Computed values

According to DFT (PBE), a Mg-on-Na substitution (Mg_Na) (site 1 of 3) in Na₄Cl₃Br (Immm, No. 71) (under -0.75% of biaxial strain in the (100) plane, 25% Mg) has a cell length a of 5.738 angstrom, a unit-cell parameter b of 6.060 angstrom, a unit cell dimension c of 11.45 angstrom, an average distance from the dopant site to its 6 nearest neighbors of 2.933 angstrom and a relative variation of the volume per atom of 3.867 %. According to DFT (PBEsol), Bi-I has a cell length a of 4.527 angstrom, a unit cell dimension c of 11.64 angstrom, a density ρ of 10.08 g/cm^3, a mean NN distance of 3.080 angstrom and a shortest interatomic distance of 3.080 angstrom. When it is measured, a = 4.546 Å (rhombohedral) and the density is 9.808 g/cm³ (α). According to DFT (PBEsol), HfTiNbN3 (Imm2) has a cell length a of 3.087 angstrom, a unit-cell parameter b of 4.363 angstrom, a unit cell dimension c of 9.325 angstrom, a density ρ of 9.552 g/cm^3, a mean NN distance of 2.158 angstrom and a shortest interatomic distance of 2.117 angstrom. According to DFT-LDA, Al substituting for Ge (4-fold site) in GeSi2N4 (R3m) (1 in 4) has a cell length a of 5.551 angstrom, a unit cell dimension c of 13.69 angstrom, an average distance from the dopant site to its 4 nearest neighbors of 1.858 angstrom and a relative variation of the volume per atom of 0.184 %. According to DFT (PBE), Zn₅S₃SeTe (Cm, No. 8) has a cell length a of 6.923 angstrom, a unit-cell parameter b of 3.997 angstrom and a unit cell dimension c of 16.52 angstrom. According to r2SCAN meta-GGA, Cu₂S (P4₃2₁2, No. 96) has a cell length a of 4.060 angstrom and a unit cell dimension c of 10.60 angstrom. When it is measured, a = 3.996, c = 11.287 Å (diffraction). According to DFT (PBEsol), a Sn-on-In substitution (Sn_In) (site 3 of 3) in In₃GaO₆ (R3, No. 146) (1 in 12) has a cell length a of 5.409 angstrom, a unit cell dimension c of 14.26 angstrom, an average distance from the dopant site to its 6 nearest neighbors of 2.125 angstrom and a relative variation of the volume per atom of 0.819 %. According to DFT (PBE), a Cu-on-Pd substitution (Cu_Pd) in Cs₄PdPtC₄ (P3̄m1, No. 164) (1 in 4) has a cell length a of 5.771 angstrom, a unit cell dimension c of 10.47 angstrom, an average distance from the dopant site to its 2 nearest neighbors of 1.917 angstrom and a relative variation of the volume per atom of -0.095 %. According to PBE+D3(BJ), Hf₃S₄Se₂ (P3̄m1, No. 164) has a cell length a of 3.642 angstrom and a unit cell dimension c of 17.59 angstrom. At the DFT (PBEsol) level, an atomically thin sheet of BiSbTe₃ shows a cell length a of 4.278 angstrom, a unit-cell parameter b of 7.419 angstrom and a distance between the outermost atomic planes of 7.436 angstrom. At the DFT (PBE) level, a Co-on-Cu substitution (Co_Cu) in cuprite Cu₂O (1 in 16) shows a cell length a of 4.307 angstrom, an average distance from the dopant site to its 2 nearest neighbors of 1.839 angstrom and a relative variation of the volume per atom of -0.149 %. According to PBE+D3(BJ), Sb at a substitutional site (Sb_Te) in Te-I (3.7% Sb) has a cell length a of 4.389 angstrom, a unit cell dimension c of 5.819 angstrom, an average distance from the dopant site to its 2 nearest neighbors of 2.908 angstrom and a relative variation of the volume per atom of 1.487 %. According to PBE+D3(BJ), Ga₈Se₇S (Cm, No. 8) has a cell length a of 32.29 angstrom, a unit-cell parameter b of 3.750 angstrom and a unit cell dimension c of 6.494 angstrom. According to DFT (PBEsol), Ru substituting for Fe in LaFe4Sb12 (Im-3) (25% Ru) has a cell length a of 9.108 angstrom, an average distance from the dopant site to its 6 nearest neighbors of 2.597 angstrom and a relative variation of the volume per atom of 1.831 %. According to DFT (PBEsol), a Ge-on-Al substitution (Ge_Al) in AlN (under -0.5% of biaxial strain in the (0001) plane, 1 in 18) has a cell length a of 3.098 angstrom, a unit cell dimension c of 5.053 angstrom, an average distance from the dopant site to its 4 nearest neighbors of 1.996 angstrom and a relative variation of the volume per atom of 1.101 %. At the DFT (PBE) level, KLaAl₈ (C2/m, No. 12) shows a cell length a of 12.19 angstrom, a unit-cell parameter b of 4.431 angstrom, a unit cell dimension c of 8.866 angstrom, a density ρ of 2.947 g/cm^3, a mean NN distance of 2.787 angstrom and a lattice angle β of the conventional cell of 112.0 deg.